* NiRhTeO6 in P4_2nm, at 300 K: r²SCAN+U lattice thermal conductivity (κl) along [100] 25 W/(m K), phonon thermal conductivity along b 25 W/(m K), κ_lat (c axis) 35 W/(m K)
* CaAl12O19 in P6_3mc, at 600 K: DFT (r2SCAN) lattice thermal conductivity (κl) along [100] 3.0 W/(m K), phonon thermal conductivity along b 3.0 W/(m K), κ_lat (c axis) 2.1 W/(m K)
* Cd2ZnO3 in Imm2, at 300 K: DFT (r2SCAN) lattice thermal conductivity 10 W/(m K), isotopically pure lattice thermal conductivity 11 W/(m K), lattice thermal conductivity at a grain size of 100 nm 6.9 W/(m K), thermal diffusivity α (lattice only) 4.4 mm²/s, isochoric heat capacity per unit volume 2.37 MJ/(m³ K), heat-capacity-weighted phonon–phonon linewidth in per cent of frequency 1.3
* CaMo2O4 in Pmmn, at 600 K: r²SCAN+U lattice thermal conductivity 4.9 W/(m K), isotopically pure lattice thermal conductivity 5.0 W/(m K), lattice thermal conductivity at a grain size of 100 nm 3.9 W/(m K), thermal diffusivity α (lattice only) 1.7 mm²/s, isochoric heat capacity per unit volume 2.89 MJ/(m³ K), heat-capacity-weighted phonon–phonon linewidth in per cent of frequency 2.4
* CaNiRuO6 in C2, at 300 K: r²SCAN+U lattice thermal conductivity 5.0 W/(m K), isotopically pure lattice thermal conductivity 5.0 W/(m K), lattice thermal conductivity at a grain size of 100 nm 3.8 W/(m K), thermal diffusivity α (lattice only) 1.9 mm²/s, isochoric heat capacity per unit volume 2.60 MJ/(m³ K), heat-capacity-weighted phonon–phonon linewidth in per cent of frequency 2.1
* WTe2 in P-6m2, at 300 K: r²SCAN+rVV10 lattice thermal conductivity 20 W/(m K), isotopically pure lattice thermal conductivity 20 W/(m K), lattice thermal conductivity at a grain size of 100 nm 8.3 W/(m K), thermal diffusivity α (lattice only) 13 mm²/s, isochoric heat capacity per unit volume 1.51 MJ/(m³ K), heat-capacity-weighted phonon–phonon linewidth in per cent of frequency 0.36
* inverse spinel NiGa2O4 in Imma, at 300 K: r²SCAN+U lattice thermal conductivity 36 W/(m K), isotopically pure lattice thermal conductivity 36 W/(m K), lattice thermal conductivity at a grain size of 100 nm 13 W/(m K), thermal diffusivity α (lattice only) 12 mm²/s, isochoric heat capacity per unit volume 3.07 MJ/(m³ K), heat-capacity-weighted phonon–phonon linewidth in per cent of frequency 1.1; vs expt.: NiGa2O4 (alloy, Fd-3m): thermal conductivity = 9 W/(m K) (film, 50 nm, 295 K, time-domain thermoreflectance)
* CuNiFe4O8 in C2/m, at 300 K: r²SCAN+U lattice thermal conductivity (κl) along [100] 19 W/(m K), phonon thermal conductivity along b 22 W/(m K), κ_lat (c axis) 21 W/(m K)
* BeP2 in P2_1/c, at 300 K: DFT (r2SCAN) lattice thermal conductivity 84 W/(m K), isotopically pure lattice thermal conductivity 84 W/(m K), lattice thermal conductivity at a grain size of 100 nm 20 W/(m K), thermal diffusivity α (lattice only) 45 mm²/s, isochoric heat capacity per unit volume 1.87 MJ/(m³ K), heat-capacity-weighted phonon–phonon linewidth in per cent of frequency 0.25
* La2W3O12 in C2/c, at 600 K: DFT (r2SCAN) lattice thermal conductivity 1.1 W/(m K), isotopically pure lattice thermal conductivity 1.1 W/(m K), lattice thermal conductivity at a grain size of 100 nm 1.1 W/(m K), thermal diffusivity α (lattice only) 0.45 mm²/s, isochoric heat capacity per unit volume 2.48 MJ/(m³ K), heat-capacity-weighted phonon–phonon linewidth in per cent of frequency 6.1
* Li2BeSiTe4 in I-4, at 600 K: r²SCAN+rVV10 lattice thermal conductivity (κl) along [100] 2.4 W/(m K), phonon thermal conductivity along b 2.4 W/(m K), κ_lat (c axis) 3.1 W/(m K)
* FeGaIrO6 in P-31c, at 600 K: r²SCAN+U lattice thermal conductivity 3.0 W/(m K), isotopically pure lattice thermal conductivity 3.1 W/(m K), lattice thermal conductivity at a grain size of 100 nm 2.5 W/(m K), thermal diffusivity α (lattice only) 0.83 mm²/s, isochoric heat capacity per unit volume 3.68 MJ/(m³ K), heat-capacity-weighted phonon–phonon linewidth in per cent of frequency 4.0
* Ba2Cd2O2TeSe in P3m1, at 300 K: r²SCAN+rVV10 lattice thermal conductivity (κl) along [100] 3.3 W/(m K), phonon thermal conductivity along b 3.3 W/(m K), κ_lat (c axis) 1.7 W/(m K)
* CaLu2O4 in Cmcm, at 300 K: DFT (r2SCAN) lattice thermal conductivity 6.9 W/(m K), isotopically pure lattice thermal conductivity 6.9 W/(m K), lattice thermal conductivity at a grain size of 100 nm 5.1 W/(m K), thermal diffusivity α (lattice only) 2.7 mm²/s, isochoric heat capacity per unit volume 2.56 MJ/(m³ K), heat-capacity-weighted phonon–phonon linewidth in per cent of frequency 2.2
* BaZrSi3O9 in P-6c2, at 300 K: DFT (r2SCAN) lattice thermal conductivity 2.6 W/(m K), isotopically pure lattice thermal conductivity 2.7 W/(m K), lattice thermal conductivity at a grain size of 100 nm 2.0 W/(m K), thermal diffusivity α (lattice only) 1.4 mm²/s, isochoric heat capacity per unit volume 1.92 MJ/(m³ K), heat-capacity-weighted phonon–phonon linewidth in per cent of frequency 1.9
* Pt7Cu in Fm-3m, at 600 K: DFT (r2SCAN) (remark: metallic, and in good metals electrons carry most of the heat; by r2SCAN, their part is 76 W/(m K) at 300 K; the lattice part leaves out scattering by electrons, so may be too high) lattice thermal conductivity 2.4 W/(m K), isotopically pure lattice thermal conductivity 2.4 W/(m K), lattice thermal conductivity at a grain size of 100 nm 2.1 W/(m K), thermal diffusivity α (lattice only) 0.85 mm²/s, isochoric heat capacity per unit volume 2.76 MJ/(m³ K), heat-capacity-weighted phonon–phonon linewidth in per cent of frequency 4.0